Calculations on Ruddlesden-Popper strontium orthotitanate in No. 139 (+0.5% biaxial strain in the (110) plane) with PBEsol yield a calculated smallest direct gap of 2.129 eV. Calculations on Ge3Si5 in No. 160 (+1.6% uniaxial strain along [0001]) with mBJ yield a calculated smallest direct gap of 1.456 eV. Calculations on MgPb4S5 in No. 166 with PBE0 yield a calculated smallest direct gap of 1.639 eV. With HISS, we obtain for In3GaP4 in No. 115 a calculated smallest direct gap of 1.923 eV. Measurements on In0.75Ga0.25P (P63mc) find a band gap of 1.6 eV (nanostructure, 10 K, photoluminescence assigned to band-to-band emission). Calculations on Pb2MgSnSe4 in No. 10 (+2.25% uniaxial strain along [010]) with HISS yield a calculated smallest direct gap of 0.288 eV. With HSE06, we obtain for LiCuInAlTe4 in No. 82 (+1% uniaxial strain along [110]) a calculated smallest direct gap of 2.080 eV. Calculations on Ga3PAs2 in No. 156 with HISS+SOC yield a calculated smallest direct gap of 1.975 eV. Calculations on Cs3K2AgSb2 in R-3m (-3% biaxial strain in the (0001) plane) with TPSSh yield a calculated smallest direct gap of 2.064 eV, an energy relative to the unstrained cell of 9.524 meV/atom and a mean in-plane stress, positive in tension of -1.218 GPa. Calculations on KLiBe2P2 in No. 164 with HSE12s yield a calculated smallest direct gap of 2.514 eV. Calculations on Ge (germanium) in No. 11 with LAK yield a calculated smallest direct gap of 0.432 eV. Calculations on β-tellurium trioxide with MN12-SX yield a calculated smallest direct gap of 3.254 eV. Calculations on ZnHfN2 in No. 166 with M06 yield a calculated smallest direct gap of 4.614 eV. Calculations on half-Heusler ScAuSn (-3% uniaxial strain along [001]) with HSEsol (remark: doubtful: the gap is so narrow that the bands may be crossed or inverted) yield a calculated smallest direct gap of 1.598 eV. With HSE06, we obtain for Sc2O2Se in P-3m1 (-1% uniaxial strain along [0001]) a calculated smallest direct gap of 3.006 eV, an energy relative to the unstrained cell of 0.949 meV/atom and a uniaxial stress, positive in tension of -1.994 GPa. With r2SCAN+D3(BJ), we obtain for SrMgGe in Pnma a calculated smallest direct gap of 0.313 eV. Calculations on CdHg2ZnTe4 in No. 156 with HSE06 yield a calculated smallest direct gap of 0.652 eV and a hole mass (harmonic mean over directions) of 0.137 m_e. With HSE06, we obtain for GaAl2P2Sb in I-4m2 (at 4 GPa) a calculated smallest direct gap of 1.715 eV. Calculations on TiP2O6F2 in P-3m1 with DD-RSH-CAM yield a calculated smallest direct gap of 6.717 eV. With HSE06, we obtain for CaB2SiO6 in No. 148 (-1% biaxial strain in the (11-20) plane) a calculated smallest direct gap of 7.947 eV. Calculations on BeZn4S5 in No. 119 with HSE06 yield a calculated smallest direct gap of 3.671 eV, a hole mass (harmonic mean over directions) of 0.439 m_e, a shear modulus (Hill average) of 38.96 GPa, a Young's modulus (Hill average) of 100.4 GPa, an elastic constant C11 of 138.6 GPa and an elastic constant C12 of 34.31 GPa. Calculations on SrBePH in No. 156 (on the lattice of CaBePH) with TASK yield a calculated smallest direct gap of 3.299 eV. Calculations on YSeO3F in No. 11 (+0.75% uniaxial strain along [100]) with MS-PBEl yield a calculated smallest direct gap of 4.561 eV. Calculations on KBa2AsO5 in No. 71 with HSE06 yield a calculated smallest direct gap of 3.955 eV. With PBEsol, we obtain for Ga2Te5 (digallium pentatelluride) in No. 87 (+2.4% uniaxial strain along [001], other dimensions held) a calculated smallest direct gap of 0.753 eV. Experiment gives Ga2Te5 (I4/m) a smallest direct gap of 1.36 eV (film, optical absorption corrected for scattering). With PBEsol, we obtain for spinel ZnGa2O4 in Fd-3m (-1.5% uniaxial strain along [110]) a calculated smallest direct gap of 2.674 eV. With DD-r2SCANH, we obtain for NaO in P-6m2 a calculated smallest direct gap of 6.562 eV. Calculations on BeMg3Te3S in No. 8 with B3LYP yield a calculated smallest direct gap of 3.399 eV. With HSE06, we obtain for K2CuIrH6 in No. 164 (+0.5% biaxial strain in the (0001) plane) a calculated smallest direct gap of 3.237 eV, an energy relative to the unstrained cell of 0.123 meV/atom and a mean in-plane stress, positive in tension of 0.260 GPa. Calculations on 3R-MoSe2 in R3m (+1.5% uniaxial strain along [11-20], other dimensions held) with B1WC yield a calculated smallest direct gap of 2.173 eV. Experiment gives unstrained MoSe2 (P63/mmc) a smallest direct gap of 1.55 eV (single crystal, 300 K, A exciton transition energy, exciton binding not added, piezoreflectance). Calculations on CdB2GeO6 in No. 148 with GW (G0W0@r2SCAN) yield a calculated smallest direct gap of 6.332 eV. With r²SCAN, we obtain for Cd2Zn3Se3Te2 in No. 160 (+0.5% biaxial strain in the (11-20) plane) a calculated smallest direct gap of 0.445 eV. With HSE06, we obtain for KAg2PSe4 in No. 121 a calculated smallest direct gap of 2.097 eV and a hole mass (harmonic mean over directions) of 0.517 m_e.